Simulation summary

When CoMnS₂ [#166] (+2% uniaxial strain along [0001]) is calculated with GGA-PBEsol, the length of lattice vector a is 3.400 Å, the lattice constant c is 16.30 Å, the D_calc is 5.436 g/cm³, the average nearest-neighbour interatomic distance is 2.350 Å, the shortest center-to-vertex distance in the S coordination polyhedron is 2.310 Å and the longest S bond length in the first coordination shell is 2.470 Å.
When ScB₃N₄ [#44] (at 3 GPa) is calculated with r2SCAN+rVV10, the length of lattice vector a is 2.641 Å, the unit cell dimension b is 11.69 Å, the lattice constant c is 5.081 Å, the D_calc is 2.826 g/cm³ and the average nearest-neighbour interatomic distance is 1.516 Å.
When KFeCl3 [Pnma] (-1.5% biaxial strain in the (010) plane) is calculated with GGA-PBEsol, the length of lattice vector a is 8.455 Å, the unit cell dimension b is 3.777 Å, the lattice constant c is 13.97 Å, the D_calc is 2.996 g/cm³, the average nearest-neighbour interatomic distance is 2.535 Å and the shortest center-to-vertex distance in the K coordination polyhedron is 3.116 Å. In the lab, KFeCl3 (Pnma) shows a = 8.712, b = 3.845, c = 14.15 Å (diffraction, on the paper's own axes).
We ran GGA-PBEsol on Zr₂HfGeO₈ [#82] and found that its length of lattice vector a is 4.992 Å, its lattice constant c is 10.41 Å, its D_calc is 7.188 g/cm³, its average nearest-neighbour interatomic distance is 1.943 Å, its shortest center-to-vertex distance in the Zr coordination polyhedron is 2.039 Å and its longest Zr bond length in the first coordination shell is 2.225 Å.
When Se (selenium) [#152] (+0.5% uniaxial strain along [0001]) is calculated with PBE+D3(BJ), the length of lattice vector a is 4.054 Å, the lattice constant c is 5.156 Å, the D_calc is 5.361 g/cm³, the average nearest-neighbour interatomic distance is 2.444 Å, the shortest center-to-vertex distance in the Se coordination polyhedron is 2.444 Å and the longest Se bond length in the first coordination shell is 2.444 Å. In the lab, unstrained Se (gray (metallic), hexagonal, P3121) shows a density of 4.81 g/cm³ (293 K). In the lab, unstrained Se (γ, A8, P3121) shows a = 4.366, c = 4.954 Å (298 K).
When NiRuHf₂Si₂ [#166] is calculated with DFT-LDA, the length of lattice vector a is 3.925 Å, the lattice constant c is 22.39 Å, the D_calc is 9.554 g/cm³ and the average nearest-neighbour interatomic distance is 2.483 Å.
We ran GGA-PBEsol on TaNbMoP3 [P3m1] (+2% biaxial strain in the (0001) plane) and found that its length of lattice vector a is 3.326 Å, its lattice constant c is 9.653 Å, its D_calc is 8.307 g/cm³, its average nearest-neighbour interatomic distance is 2.496 Å, its shortest center-to-vertex distance in the Ta coordination polyhedron is 2.522 Å and its longest Ta bond length in the first coordination shell is 2.527 Å.
When Ga [Cmce] is calculated with GGA-PBEsol (remark: doubtful: the k-mesh, or the interpolation on it, may be too coarse), the length of lattice vector a is 4.548 Å, the D_calc is 5.962 g/cm³, the average nearest-neighbour interatomic distance is 2.492 Å, the shortest center-to-vertex distance in the Ga coordination polyhedron is 2.492 Å and the longest Ga bond length in the first coordination shell is 2.791 Å. Measurements on it find a = 4.52 Å (A11, 293 K, on the paper's own axes) and a density of 5.91 g/cm³ (face-centred orthorhombic, 293 K).
When SiS₂ (silicon disulfide) [#14] (+0.5% biaxial strain in the (100) plane) is calculated with PBE+D3(BJ), the length of lattice vector a is 6.152 Å, the unit cell dimension b is 7.749 Å, the lattice constant c is 5.854 Å, the D_calc is 2.263 g/cm³, the average nearest-neighbour interatomic distance is 2.139 Å and the shortest center-to-vertex distance in the S coordination polyhedron is 2.137 Å. In the lab, unstrained SiS2 (Ibam) shows a density of 2020 kg/m³, or 2.02 g/cm³ (298 K).
When SnZrS₂Se₂ [#8] (-2.4% biaxial strain in the (100) plane) is calculated with r2SCAN+D3(BJ), the length of lattice vector a is 13.71 Å, the unit cell dimension b is 3.639 Å, the lattice constant c is 6.376 Å, the D_calc is 4.999 g/cm³, the average nearest-neighbour interatomic distance is 2.582 Å and the shortest center-to-vertex distance in the Se coordination polyhedron is 2.657 Å.
We ran GGA-PBEsol on M'-type yttrium tantalate (-2.4% biaxial strain in the (001) plane) and found that its length of lattice vector a is 4.982 Å, its unit cell dimension b is 5.292 Å, its lattice constant c is 5.370 Å, its D_calc is 7.877 g/cm³, its average nearest-neighbour interatomic distance is 1.966 Å and its shortest center-to-vertex distance in the Y coordination polyhedron is 2.272 Å. As measured, YTaO4 (M' monoclinic, P2/c) has a density of 7.55 g/cm³ (lightly doped phosphor). As measured, YTaO4 (P2/c) has a = 5.109, c = 5.296 Å (powder, synchrotron X-ray diffraction, on the paper's own axes).
When NiCrB₃ [#63] is calculated with GGA-PBE, the length of lattice vector a is 3.027 Å, the unit cell dimension b is 17.53 Å and the lattice constant c is 2.949 Å.